First-principles data

Compound & Space group & System & Method & Result & experimental value \\
\hline
Pt$_{2}$Cu$_{5}$Ni & I4/mmm, No. 139 & - & r²SCAN & lattice constant a 5.183 Å; c lattice constant 7.366 Å; D$_{calc}$ 12.87 g/cm³; average nearest-neighbor distance 2.591 Å; shortest bond length from Cu to its first coordination sphere 2.591 Å; distance from Cu to its farthest first-shell neighbor 2.598 Å & - \\
ICl & Cm, No. 8 & - & rVV10 & lattice constant a 8.792 Å; b 7.003 Å; c lattice constant 6.221 Å; D$_{calc}$ 3.653 g/cm³; average nearest-neighbor distance 2.546 Å; average nearest-neighbor distance for iodine atoms 2.546 Å & ICl (α, P21/c): density 3.85 g/cm³ (273 K) \\
InAlPAs & R3m & +1% biaxial strain in the (0001) plane & r²SCAN & lattice constant a 4.137 Å; c lattice constant 19.91 Å; D$_{calc}$ 4.181 g/cm³; average nearest-neighbor distance 2.441 Å; shortest bond length from In to its first coordination sphere 2.546 Å; distance from In to its farthest first-shell neighbor 2.644 Å & - \\
ordered Hf$_{0.5}$Zr$_{1.5}$N & Amm2, No. 38 & - & r²SCAN & lattice constant a 3.290 Å; b 7.661 Å; c lattice constant 7.592 Å; D$_{calc}$ 8.335 g/cm³; average nearest-neighbor distance 2.249 Å & - \\
Mg$_{3}$Ga$_{2}$O$_{6}$ & R3m, No. 160 & -0.8% biaxial strain in the (0001) plane & r²SCAN & lattice constant a 3.190 Å; c lattice constant 40.92 Å; D$_{calc}$ 4.260 g/cm³; average nearest-neighbor distance 1.942 Å; shortest bond length from Mg to its first coordination sphere 1.937 Å; distance from Mg to its farthest first-shell neighbor 1.972 Å & - \\
Ba$_{2}$IrO$_{4}$ & I4/mmm, No. 139 & +1% biaxial strain in the (110) plane & r²SCAN & lattice constant a 4.016 Å; c lattice constant 13.49 Å; D$_{calc}$ 8.105 g/cm³; average nearest-neighbor distance 2.230 Å; shortest bond length from Ba to its first coordination sphere 2.727 Å; distance from Ba to its farthest first-shell neighbor 2.867 Å & unstrained Ba2IrO4 (K2NiF4-type layered perovskite, tetragonal, I4/mmm): a = 4.03, c = 13.333 Å \\
LuHAt$_{2}$ & P6$_{3}$/mmc, No. 194 & at 2 GPa & HSE06+D3 & lattice constant a 3.931 Å; c lattice constant 15.33 Å; D$_{calc}$ 9.646 g/cm³; average nearest-neighbor distance 2.699 Å; shortest bond length from H to its first coordination sphere 2.270 Å; distance from H to its farthest first-shell neighbor 2.270 Å & - \\
Hf3Si2 & P4/mbm & - & r²SCAN & lattice constant a 6.999 Å; c lattice constant 3.661 Å; D$_{calc}$ 10.96 g/cm³; average nearest-neighbor distance 2.621 Å; shortest bond length from Hf to its first coordination sphere 2.719 Å; distance from Hf to its farthest first-shell neighbor 2.791 Å & a = 7, c = 3.671 Å (U3Si2 type), density 10.92 g/cm³ (U3Si2 type) \\
NbV2 & Fd-3m & - & r²SCAN & lattice constant a 7.126 Å; D$_{calc}$ 7.150 g/cm³; average nearest-neighbor distance 2.664 Å; average distance from V to its 6 nearest neighbors 2.520 Å & - \\
PNO & Cc & -1.5% biaxial strain in the (001) plane & r²SCAN & lattice constant a 6.450 Å; b 6.467 Å; c lattice constant 4.607 Å; D$_{calc}$ 2.756 g/cm³; average nearest-neighbor distance 1.567 Å; shortest bond length from N to its first coordination sphere 1.552 Å & - \\
Ag2InBSe4 & I-4 & - & r²SCAN & lattice constant a 5.928 Å; c lattice constant 10.69 Å; D$_{calc}$ 5.809 g/cm³; average nearest-neighbor distance 2.293 Å & - \\
Sc$_{3}$As$_{2}$S & P$\bar{3}$m1, No. 164 & +3.6% biaxial strain in the (0001) plane & r²SCAN & lattice constant a 3.953 Å; c lattice constant 9.094 Å; D$_{calc}$ 4.275 g/cm³; average nearest-neighbor distance 2.728 Å; shortest bond length from S to its first coordination sphere 2.742 Å; distance from S to its farthest first-shell neighbor 2.742 Å & - \\
CsLi$_{2}$Sb & R$\bar{3}$m, No. 166 & - & HSE & lattice constant a 4.801 Å; c lattice constant 19.41 Å; D$_{calc}$ 3.452 g/cm³; average nearest-neighbor distance 2.965 Å & - \\
Y4RuNi & I422 & - & r²SCAN & lattice constant a 6.852 Å; c lattice constant 6.171 Å; D$_{calc}$ 5.907 g/cm³; average nearest-neighbor distance 2.950 Å; average distance from Ni to its 10 nearest neighbors 2.977 Å & - \\
HfSn$_{4}$S$_{6}$Se$_{4}$ & P3m1, No. 156 & +0.75% biaxial strain in the (0001) plane & r2SCAN+D3(BJ) & lattice constant a 3.740 Å; c lattice constant 30.08 Å; D$_{calc}$ 5.293 g/cm³; average nearest-neighbor distance 2.620 Å; shortest bond length from Se to its first coordination sphere 2.664 Å; distance from Se to its farthest first-shell neighbor 2.683 Å & - \\
Sc$_{4}$Au$_{3}$Al & R$\bar{3}$m, No. 166 & at 3 GPa & r²SCAN & lattice constant a 4.730 Å; c lattice constant 23.45 Å; D$_{calc}$ 8.745 g/cm³; average nearest-neighbor distance 2.825 Å; mean distance d$_{avg}$ of the 14 nearest atoms from the Al site 3.058 Å & - \\